DFT results

Crystal; Space group; System; Theory; Result; observed
rhombohedral AlGa4Sb5; R3m; Mg on the Ga site (Mg_Ga), under growth conditions most conducive to the defect, on the 3a site at (0, 0, 0.2); r2SCAN+rVV10 with HSE06 band edges; "formation energy (charge 0, Fermi level at VBM) 0.79 eV; formation energy (charge -1, Fermi level at VBM) 0.80 eV"; -
monoclinic Ba2Ge4Ni5; C2/m; (20-1) slab, Ni termination above Ba; DFT (r2SCAN); mean in-plane tensile surface stress 0.7 N/m; -
β′-As2Te3; P21/m; -; r2SCAN+rVV10; V/N 28.6 Å³ per atom; As2Te3 (C2/m): volume 28.25 Å³/atom (diffraction)
natrotantite (Na2O11Ta4); -; (01-12) slab, Na0.5O (out of NaO) termination above TaO, from the bulk band edges; DFT (r2SCAN); E_vac − E_CBM 3.26 eV; -